First-principles data

Q: What does DFT (r2SCAN) give for KNbO3 (potassium niobium oxide) (P4mm, No. 99)?
A: The volume is 13.0 Å³ per atom.
In the lab, it shows a volume of 12.98 Å³/atom (diffraction).

Q: What does PET-OMAD-S+D3(BJ) (machine-learned potential) give for C32H30O8S2 (P-1, No. 2)?
A: The volume is 9.3 Å³ per atom.
As measured, C32H30O8S2 (P-1) has a volume of 9.78 Å³/atom (100 K, diffraction).

Q: What does r2SCAN+D3(BJ) give for Hf2VSe4Te2 (Cm)?
A: The volume is 25.5 Å³ per atom.

Task: estimate the PET-OMat-S (machine-learned potential) result for GaNi5P (P4/mmm, No. 123) (under biaxial strain of -0.8% in the (100) plane).
Answer: volume 11.5 Å³ per atom

Q: What does SCAN give for PbTe (P63/mmc) (-2% uniaxial strain along [0001])?
A: The volume is 34.5 Å³ per atom.
In the lab, unstrained PbTe (Fm-3m) shows a volume of 33.36 Å³/atom (120 K, diffraction).

Q: What does OFR2 give for ZrGe2 (zirconium digermanide) (I4/mmm, No. 139)?
A: The volume is 17.9 Å³ per atom.
In experiments on ZrGe2 (Cmcm), the volume is 17.78 Å³/atom (diffraction).

Task: estimate the DFT (r2SCAN) result for YAB (Al3YB4O12) (external pressure of 16 GPa).
Answer: volume 8.4 Å³ per atom
In experiments on Al3YB4O12 (R32) at ambient pressure, the volume is 9.03 Å³/atom (diffraction).

Q: What does PET-OMat-S (machine-learned potential) give for Pb5STe4 (R-3m) (+1.5% biaxial strain in the (11-20) plane)?
A: The volume is 34.2 Å³ per atom.

Task: estimate the hybrid DFT (HSE06) result for ScLu2O2 (I4/mmm, No. 139).
Answer: volume 22.0 Å³ per atom

Task: estimate the r2SCAN+D3(BJ) result for C6H10INO2 (P-1) (at 4 GPa).
Answer: volume 8.3 Å³ per atom
As measured, C6H10INO2 (P-1) at ambient pressure has a volume of 10.57 Å³/atom (293 K, diffraction).

Q: What does DFT (PBEsol) give for VMnIrRh (Pmmm) (+4.5% biaxial strain in the (001) plane) (remark: doubtful)?
A: The volume is 13.5 Å³ per atom.

Task: estimate the PET-OMat-S (machine-learned potential) result for Sr2Pd4As3 (I-4m2) (-0.5% biaxial strain in the (001) plane).
Answer: volume 21.2 Å³ per atom

Task: estimate the DFT (PBEsol) result for CuLu2O4 (I4/mmm, No. 139).
Answer: volume 11.6 Å³ per atom

Q: What does DFT (PBEsol) give for ZrLi2Rb2S4 (C222, No. 21) (C222 ordering, 50% unlike pairs)?
A: The volume is 25.0 Å³ per atom.

Task: estimate the mBEEF result for Sc4Sb2PSe (P4/mmm, No. 123).
Answer: volume 22.5 Å³ per atom

Q: What does TM give for MnFe2 (P-3m1, No. 164)?
A: The volume is 10.9 Å³ per atom.

Task: estimate the rVV10 result for CSe2 (carbon diselenide) (P4_2/mnm, No. 136).
Answer: volume 29.5 Å³ per atom

Task: estimate the DFT (PBEsol) result for Hf4S (Pm-3m, No. 221).
Answer: volume 21.2 Å³ per atom

Q: What does TPSS give for Os2Al3Ga (C2)?
A: The volume is 14.0 Å³ per atom.

Q: What does DFT (PBEsol) give for CoFeB2 (P1, No. 1)?
A: The volume is 7.6 Å³ per atom.

Task: estimate the DFT (r2SCAN) result for PtAgSr6 (P-3, No. 147).
Answer: volume 45.2 Å³ per atom

Task: estimate the DFT (r2SCAN) result for CuAgB2S4 (I-4).
Answer: volume 15.1 Å³ per atom

Q: What does PET-MAD-S 1.6 (machine-learned potential) give for SnAu4K4Si (C2, No. 5)?
A: The volume is 27.9 Å³ per atom.

Task: estimate the hybrid DFT (HSE06) result for BiYbO4 (I4_1/amd, No. 141).
Answer: volume 14.8 Å³ per atom